Simulation summary

Crystal, Symmetry, Theory, Remark, Result, lab value
strontium hafnium oxide, "P4mm, #99", GW (G0W0 from PBEsol), -, calculated min. direct gap 5.885 eV, "SrHfO3 (Pnma): band gap 6.1 eV (film, spectroscopic ellipsometry)"
SnSi5N8, "Pm, #6", SCAN, doubtful: it includes the strain energy of another functional's geometry, enthalpy of formation -0.98 eV atom⁻¹, -